Computed values

MoWSe₂S₂ (space group P3m1, no. 156) by optB88-vdW → computed largest gap near E_F 0.542 eV, computed energy separation between the highest filled and lowest empty states 0.542 eV; vs measured: MoWSe2S2 (alloy, P63/mmc): optical gap = 1.74 eV (nanostructure, UV-Vis absorbance)
(0001) trigonal YOF surface, slab thickness = 6.3 Å by DFT-LDA → electron affinity (EA) 2.0 eV
(010) BiSb₃Se₂Te₄ surface (space group Cm, no. 8), slab thickness = 8.4 Å by DFT-LDA → ionisation energy 5.3 eV
(100) SnPdAg₂ surface (space group Pmmn, no. 59), slab thickness = 9.4 Å by DFT (PBEsol) → DOS within ~0.2 eV of E_F 0.379 states/eV per atom
VO2 (space group Pnma) by DFT (PBEsol) (remark: doubtful: the moment doesn't fit the electron count, so bands are partly filled on this k-mesh) → highest spin magnetic moment among all atomic sites 1.017 μ_B
(110) L21 SnMgNi₂ surface, slab thickness = 12.9 Å by PBE+rVV10L → DOS within ~0.2 eV of E_F 0.505 states/eV per atom
InAlN2 (space group P3m1), (11-20) surface, 5.0 Å film by DFT (PBE) → ionisation energy 5.2 eV
ZnMgO₂ (space group P6̄m2, no. 187) by vdW-DF-cx → computed largest gap near E_F 1.336 eV, computed energy separation between the highest filled and lowest empty states 1.336 eV; vs measured: ZnMgO2 (alloy, P63mc): band gap = 4.5 eV (film)
(100) Ga₃Co surface (space group P4₂/mnm, no. 136), slab thickness = 9.4 Å by DFT-LDA → workfunction 4.6 eV
ZrTiCrN₃ (space group Imm2, no. 44) by r2SCAN meta-GGA → net magnetic moment μ 0.4 μ_B/atom
SbAsO₄, O-site Cl (site 3 of 3) in a sheet, site fraction 1/16 by HSE06@PBE (remark: doubtful) → electron affinity (EA) 4.5 eV
YAl2N3 (space group Cmc21), (110) surface, 15.0 Å film by HSE06@PBE → electron affinity (EA) 1.4 eV